PET-MAD-S 1.6 (machine-learned potential) gives InAl₅N₄As₂ in Cm (-2.4% strain applied along the [001] axis) a volume of 15 A^3/atom.
PET-OMat-S (machine-learned potential) predicts that NbRh3 in Pm-3m (at 7.5 GPa) has a volume of 14 A^3/atom. In the lab, NbRh3 (Pm-3m) at ambient pressure shows a volume of 14.43 Å³/atom (diffraction).
HSE06 gives a free-standing 2D crystal of W₂Se₃Te (strained +2% along both in-plane axes) a calculated lowest direct bandgap of 1.656 eV.
PET-OMAD-S (machine-learned potential) gives Cu₂AgPt in R3̄m a lowest q = 0 optical phonon frequency ν_opt (minus sign if imaginary) of 34.43 cm-1.
PBEsol gives GeSiO₄ in Cmmm ((001)-plane biaxial strain: -1%) a distance from silicon to the furthest atom in its first coordination sphere of 1.802 angstrom and a strain along the (001) plane normal of 0.604 %.
PBE+U predicts that V₂ZnCoO₇ in C2 has a unit-cell parameter a of 7.695 angstrom, a b of 8.388 angstrom, a c-axis lattice parameter of 10.27 angstrom and a β (conventional cell) of 111.7 °.
PBEsol gives AlGa₂ScN₄ in P4̄2m (at a pressure of 8 GPa) a static dielectric constant of 10.
HSE06@PBE gives Ta₂HfCaO₈ in P2 (-2.4% strain along the [001] axis, no transverse cell relaxation) a calculated band gap E_g of 6.0 eV.